| Formula | Symmetry | System | Method | Result | expt. |
|---|---|---|---|---|---|
| CrAs | P6_3/mmc, No. 194 | - | DFT-PBE | density 6.47 g/cm³; energy above competing phases 18 meV/atom; cohesive energy 3.73 eV/atom; states at Fermi level 0.39 per eV per atom | CrAs (B31 (MnP type), Pnma): density 6.81 g/cm³ |
| GdClF | R3m, No. 160 | - | r2SCAN+rVV10 | magnetic moment 0.00 μB/atom | - |
| HgB2S4 | I-4 | - | r2SCAN+rVV10 | density 4.87 g/cm³; energy above competing phases 28 meV/atom; cohesive energy 4.05 eV/atom | - |
| BaCdGe | P-6m2, No. 187 | - | DFT (r2SCAN) | energy above competing phases 24 meV/atom | - |
| AgIn3SnP4 | R3m | - | r2SCAN+rVV10 | bulk modulus 65 GPa | - |
| ordered Hg0.8Cd0.2O | C2, No. 5 | - | r2SCAN+rVV10 | computed band gap 0.68 eV | - |
| K2Mg(CO3)2 | Cm, No. 8 | - | DFT (r2SCAN) | volume 13.1 Å³/atom | - |
| Rb2Fe5O8 | C2, No. 5 | - | DFT (r2SCAN) | computed least direct gap 1.19 eV | - |
| CaScPd6Ge | P2_1/m, No. 11 | - | DFT (r2SCAN) | density 8.52 g/cm³; cohesive energy 4.60 eV/atom; states at Fermi level 0.276 per eV per atom | - |
| double perovskite Ba2NiOsO6 | - | - | DFT (r2SCAN) | density 7.93 g/cm³; energy above competing phases -31 meV/atom; cohesive energy 5.45 eV/atom; states at Fermi level 0.62 per eV per atom | - |
| cubic TiS2 | - | - | DFT-PBE | formation energy -1.28 eV/atom | TiS2 (P-3m1): formation enthalpy -407 kJ/mol (powder, thermochemical tables of Kubaschewski et al.) |
| AgNbO3 | R3c, No. 161 | - | r2SCANh | volume 12.2 Å³/atom | AgNbO3 (Pbcm): volume 12.15 Å³/atom (292 K, diffraction) |
| SrTi2O5 | Pmmn, No. 59 | - | DFT (r2SCAN) | density 3.99 g/cm³; cohesive energy 6.56 eV/atom | - |
| Nowotny–Juza LiZnP | - | - | HSEsol | magnetic moment 0.00 μB/atom | - |
| Cu2HgSiS4 | Pmn21 | - | r2SCAN+rVV10 | volume 19.0 Å³/atom | - |
| gamma-Li2CuZrO4 | - | - | DFT (r2SCAN) | magnetic moment 0.00 μB/atom | - |
| HgF2 | P4/mmm, No. 123 | - | DFT (r2SCAN) | density 9.05 g/cm³; energy above competing phases 56 meV/atom; cohesive energy 2.30 eV/atom | HgF2 (Fm-3m): cohesive energy 2.25 eV per atom (heats of formation) |
| Rb2Sc2SnSe5 | P21/m | gap: HSE06, wavelength: 589, thickness: 500 | r2SCAN+rVV10 with independent particles and HSE06's gap, where absorption reaches 1 per μm | photon energy at which absorption reaches 1 per μm 1.70 eV | - |
| Sr5Sm2O8 | P-3m1, No. 164 | - | DFT (r2SCAN) | density 5.56 g/cm³; energy above competing phases 83 meV/atom | - |
| PbFCl-type BaClF | - | - | AFQMC on the volume (against r2SCAN+rVV10) | correction by AFQMC to the volume 0.0 % | - |
| Mn2GeO4 | Cmcm, No. 63 | - | r2SCAN+U | magnetic moment 0.00 μB/atom | - |
| KRhTe2 | P-3m1, No. 164 | - | DFT (r2SCAN) | density 5.84 g/cm³ | - |
| Na2Li5F7 | P-1, No. 2 | - | r2SCAN+rVV10 | magnetic moment 0.00 μB/atom | - |
| Ag(NH3)Br | P2_1/m, No. 11 | - | r2SCAN+rVV10 | exfoliation energy 19.9 meV/Å²; depth of a free layer's highest filled level below the vacuum's 5.01 eV; net moment of a free layer 0 μB per nm²; computed excess of a free layer's least direct gap over its band gap 0.07 eV; computed excess of a free layer's band gap over the crystal's 0.30 eV | - |